Calculated properties

| Formula | Symmetry | Case | Functional | Remark | Result | observed |
|---|---|---|---|---|---|---|
| Hf2SnSiO8 | I-4m2, no. 119 | -4.5% (110) biaxial strain | r2SCAN | - | strain normal to the (110) plane 5.485 % | - |
| Mo2Se3Te | P3m1, no. 156 | -3% (0001) biaxial strain | PBE+D3(BJ) | - | volume 19.8 Å³/atom | - |
| La4SbAs3 | Pm-3m, no. 221 | - | AM05 | - | formation energy -1.43 eV/atom | - |
| Co2Pd | P-3m1, no. 164 | - | PBE | - | magnetic moment 1.26 μB/atom | - |
| Pt3Zn3SiSn | Amm2, no. 38 | - | PET-OMAD-S (machine-learned potential) | - | lowest optical phonon at the zone centre (negative if imaginary) 29.37 cm⁻¹ | - |
| SnGe2SiO8 | C2, no. 5 | - | mBJ | - | hole mass (harmonic mean over directions) 4.481 m_e | - |
| Ru7Co | Cmmm | on the lattice of Fe7Co | PBEsol | - | calculated band gap 0.00 eV | - |
| RbLaMoO5 | P4/nmm, no. 129 | pressure: 3 GPa | HSE06@PBE | - | calculated band gap 4.88 eV | - |
| MnFe2Co2 | Fmmm, no. 69 | - | PBE | - | formation energy 0.06 eV/atom | - |
| Ga2TeSe | R3m, no. 160 | - | rVV10 | doubtful: the gap is so narrow that the bands may be inverted | electron effective mass 0.17 m_e | - |
| PtPdSi2 | Pmn21 | - | LDA | doubtful: it includes the strain energy of another functional's geometry | formation energy -0.68 eV/atom | - |
| Fe2Co2PtNi3 | Pmm2 | -1.6% uniaxial strain along [100] | EAM (force field) | - | energy relative to the unstrained cell 0.631 meV/atom; uniaxial stress, positive in tension -1.016 GPa | - |
| HfSSe | P-3m1, no. 164 | pressure: 2 GPa | rev-vdW-DF2 | - | volume 22.2 Å³/atom | - |
| Y2ScAlO6 | P-6m2 | - | AM05 | - | hole mass (harmonic mean over directions) 1.345 m_e | - |
| NaMnSi2O6 | C2/c | - | r2SCAN | - | magnetic moment 0.40 μB/atom | - |
| ThAu2Al2 | P4/nmm, no. 129 | -1.5% (110) biaxial strain | r2SCAN | - | lattice constant a 4.399 Å; lattice constant c 10.26 Å; density 11.38 g/cm³; mean distance to the nearest neighbour 2.676 Å; shortest distance from Th to its first shell of neighbours 3.291 Å; longest distance from Th to its first shell of neighbours 3.406 Å | - |
| HfN | P6_3/mmc, no. 194 | uniaxial strain ∥ [0001]: +0.8% | r2SCAN | - | volume 11.6 Å³/atom | unstrained HfN (Fm-3m): volume = 11.53 Å³/atom (diffraction) |
| cubic BaTiO3 | Pm-3m | +0.5% uniaxial strain along [110] | vdW-DF-C09 | - | electron effective mass 0.56 m_e | BaTiO3 (P4mm): electron mass = 6.5 m_e (n-type) |
| SrAl2TiO6 | R32 | at 1.5 GPa | GLLB-SC | doubtful | electron effective mass 2.69 m_e | - |
| BiGaPAs | Pmm2 | - | r2SCAN | - | density of states within about 0.2 eV of the Fermi level 0.239 states/eV per atom; mean Fermi velocity 5.395 10⁵ m/s | - |
| CoPd2Ni3 | C2 | -3% uniaxial strain along [001], other dimensions held | PBEsol | - | magnetic moment 0.74 μB/atom | - |
| AuCl | - | 2D slab, strained +1% along both in-plane axes | PBE | - | ionization potential 5.82 eV | - |
| Cd5Hg3Te8 | Cm, no. 8 | - | SCAN | doubtful: it includes the strain energy of another functional's geometry | formation energy -0.35 eV/atom | - |
| Fe2Co3Ni3 | P4mm | - | vdW-DF-cx | - | magnetic moment 1.45 μB/atom | - |